crystal  space group  theory  volume per atom [Å3/atom]  observed
K2NiF4-type Rb2MgF4  -  HSE06  16.6  -
Li4Ca3F10  Immm  r2SCAN  11.2  -
Li4Ba3Cu2S6  I4/mmm  r2SCAN  19.9  -
Rb3Y2Ta3O12  Cm  r2SCAN  14.1  -
Rb4BiBr3  I41/acd  r²SCAN+rVV10  41.1  -
K2Zn6O7  P42/mnm  r2SCAN  13.0  K2Zn6O7 (P42nm): volume 13.20 Å³/atom (diffraction)
RbLi2Br3  Cc  r²SCAN+rVV10  29.0  -
Ba2FeReO6  P63mc  r2SCAN  13.7  -
Y2Ir3Si5  Ibam  PBE  16.7  -
SrEu2Cl6  I4/mmm  r2SCAN  28.1  -
NaBaPtP  Pnma  PBE  24.1  -
LaTiO3Cl  C2/m  r²SCANh  16.5  -